Simulation summary

PBE0 predicts that Si2GeSn (Pmm2, No. 25) (ε_biax = +2% in the (001) plane) (remark: doubtful: the step to a band edge, which was taken from another method's bands, may not hold here) has a calculated energy gap of 1.32 eV.
SevenNet-l3i5 (machine-learned potential) gives CuMg3S4 (P-6m2, No. 187) a lowest q = 0 optical phonon frequency ν_opt (minus sign if imaginary) of 48.88 cm⁻¹.
PET-OMat-S+D3(BJ) (machine-learned potential) predicts that Y2Mn2O7 (Fd-3m) (-1.5% uniaxial strain along [001]) has a mean atomic volume of 11.2 Å³ per atom. As measured, unstrained Y2Mn2O7 (Fd-3m) has a volume of 11.03 Å³/atom (diffraction).
PBEsol predicts that TlNaSb2Se4 (C2/m, No. 12) (uniaxially strained by -1% along [001]) has a mean atomic volume of 26.5 Å³ per atom.
AM05 gives ScVSi2 (Pmn21) a mean atomic volume of 15.0 Å³ per atom.
PBEsol predicts that a sheet of Pb2SnGeS4 has a calculated energy gap of 0.85 eV.
r2SCAN gives Ti4GaC2Bi (P-6m2, No. 187) (remark: doubtful: it includes the strain energy of another functional's geometry) an E_f of -0.72 eV atom⁻¹.
PBEsol gives Li2GaAlO4 (Pc) an a-axis length of 4.954 Å, a cell parameter along the b axis of 6.331 Å, a c lattice constant of 5.333 Å, a ρ of 3.466 g/cc, an average nearest-neighbor distance of 1.841 Å and a β (conventional cell) of 90.01 deg.
WC predicts that zinc-blende HgTe has a mean atomic volume of 34.6 Å³ per atom. When it is measured, the volume is 33.70 Å³/atom (diffraction).
PET-MAD-S 1.6 (machine-learned potential) predicts that D023-Ga3Zr has a mean atomic volume of 17.1 Å³ per atom.
PBEsol gives Hg2CaSb2 (I4/mmm, No. 139) (remark: doubtful) an a-axis length of 4.180 Å, a c lattice constant of 15.98 Å, an average nearest-neighbor distance of 2.975 Å, a minimum first-shell distance around Ca of 3.279 Å and a longest Ca–neighbour distance in the first coordination sphere of 3.279 Å.
r2SCAN predicts that Al4Y3N7 (C2/m, No. 12) has a mean atomic volume of 11.4 Å³ per atom.
PBEsol predicts that GeSi2O6 (C222) (at 12 GPa) has a calculated energy gap of 4.79 eV.
PBE gives Ni2PtTiSi4 (Pm, No. 6) a minimum first-shell distance around Ni of 2.282 Å and a longest Ni–neighbour distance in the first coordination sphere of 2.721 Å.
HSE06@PBE gives LiAgTaNbO6 (R3) (-1% uniaxial strain along [1-100]) a calculated lowest direct band-gap energy E_dir of 4.036 eV.
PBEsol predicts that o-P2O5 has an E_f of -2.05 eV atom⁻¹. When it is measured, the formation enthalpy is -3096 kJ/mol for P4O10 (orthorhombic, 298 K).
PBE predicts that In2PAs (P-4m2) (+1.6% biaxial strain in the (110) plane) has a calculated energy gap of 0.00 eV.
PBE predicts that Ag2Na4SbAs (Amm2, No. 38) has a mean atomic volume of 25.1 Å³ per atom.
PBE gives Pb2HfTiO6 (Pmm2) (+1.2% biaxial strain in the (100) plane) (remark: doubtful) a harmonic mean of the directional hole effective masses of 0.592 m_e.
rev-vdW-DF2 predicts that Ge4STe3 (Pm, No. 6) (+2.25% biaxial strain in (001), no Poisson relaxation) has a calculated lowest direct band-gap energy E_dir of 0.500 eV.
PBE gives Si4C3Ge (P3m1) (at 1.5 GPa) a DOS within ~0.2 eV of E_F of 0.223 states/eV per atom.
PBEsol predicts that Cu3NaO2 (R-3m, No. 166) has a ρ of 4.753 g/cc, an average nearest-neighbor distance of 1.882 Å, an a-axis length of 5.992 Å and a c lattice constant of 8.279 Å.
LDA predicts that LiNa3S4 (P3m1, No. 156) (ε_biax = -2% in the (0001) plane) has a mean atomic volume of 18.6 Å³ per atom.
PBEsol predicts that Cd2ZnMgO4 (Cmc2_1, No. 36) (ε_biax = -3.6% in the (010) plane) has a mean atomic volume of 13.5 Å³ per atom.
TPSS predicts that MnTiSr2O6 (Fm-3m, No. 225) has a magnetic moment of 0.30 μB/atom.
PBE predicts that Pb2AsNbO6 (Amm2) has a ρ of 6.921 g/cc, an average nearest-neighbor distance of 1.946 Å, an a-axis length of 8.100 Å, a cell parameter along the b axis of 5.964 Å, a c lattice constant of 6.737 Å and an average distance from the As site to its 2 nearest neighbors of 1.791 Å.
CHGNet 0.3.0 (machine-learned potential) predicts that ZrWSi2O8 (Pm, No. 6) (remark: without LO-TO splitting) has a highest-frequency Γ mode without LO–TO splitting of 882 cm⁻¹.
PBEsol gives Ag2CuSn (I-4m2) a DOS within ~0.2 eV of E_F of 0.260 states/eV per atom.
PBE gives InScAlN3 (P3m1) (remark: doubtful: it includes the strain energy of another functional's geometry) an E_f of -0.86 eV atom⁻¹.
PBEsol predicts that MgAu3 (Pm-3m, No. 221) has a DOS within ~0.2 eV of E_F of 0.318 states/eV per atom, a mean Fermi velocity ⟨v_F⟩ of 10.32 10⁵ m/s, a polycrystalline shear modulus in the Voigt-Reuss-Hill approximation of 29.35 GPa, a Hill-averaged Young's modulus of 82.11 GPa, a stiffness matrix element C11 of 160.7 GPa and a stiffness matrix element C12 of 122.2 GPa.
SevenNet-l3i5 (machine-learned potential) predicts that Ni3FeLi2O8 (R-3m, No. 166) (ε_biax = +2.25% in the (0001) plane) has a strain energy of 5.847 meV atom⁻¹ and a mean in-plane stress σ_∥ (positive = tensile) of 4.154 GPa.
BLYP gives AlCo (R-3m, No. 166) (spin-polarized, FM) a DOS within ~0.4 eV of E_F of 0.882 states/eV per atom, a spin polarization near E_F of -42.47 % and a maximum site-projected spin moment of 0.802 μ_B.